First-principles data

We ran HSE06 on a tungsten-for-tantalum substitution (W_Ta) (next to 3 Mo and 11 Ta) in MoTa₆ in #166 (1-in-24 replacement) and found that its ΔE_sub is 0.1 eV.

We ran GGA-PBEsol on ordered Ba₀.₅Sr₀.₂₅Ca₀.₂₅Te in #10 and found that its arithmetic mean of the Voigt and Reuss shear moduli is 19.89 GPa, its VRH Young's modulus is 50.13 GPa and its Poisson's ratio νH in the Hill approximation is 0.260.

When an antimony-for-silicon substitution (Sb_Si) (4-fold site) in CuPd₄Sr₂Si₃ in #115 (1-in-12 replacement) is calculated with MS0, the average DOS within approximately ±0.4 eV of the Fermi level is 0.479 states/eV per atom.

We ran r²SCAN on a (110) film of Sc4PdIn3 (about 9 Å thick (on the ordered crystal's own axes), with Ga for the outermost In) and found that its workfunction is 3.6 eV.

When a sulfur-for-oxygen substitution (S_O) (next to 1 Ga and 2 Ta) in GaTaO₄ (gallium orthotantalate) in #65 (1-in-16 replacement) is calculated with GGA-PBEsol, the ΔE_sub is 4.1 eV.

We ran r²SCAN on a strontium-for-barium substitution (Sr_Ba) (site 2 of 2) in NbBiBa₂O₆ in #15 (1-in-8 replacement) and found that its calculated widest DOS gap near the Fermi level EF is 2.620 eV and its calculated E_LUMO − E_HOMO is 2.620 eV. In the lab, NbBiBa2O6 (double perovskite, R-3) shows a band gap of 2.8 eV (film, 300 K, UV-vis-NIR absorption).

When a (100)-oriented surface of NiVSi in #62 (slab thickness = 5.9 Å) is calculated with GGA-PBEsol, the workfunction is 4.4 eV.

We ran r²SCAN+rVV10 on a Rb dopant on a K site in rinneite (Cl6FeK3Na) (1 in 12) and found that its total magnetization of the cell is 16 μ_B and its maximum local spin moment is 3.619 μ_B.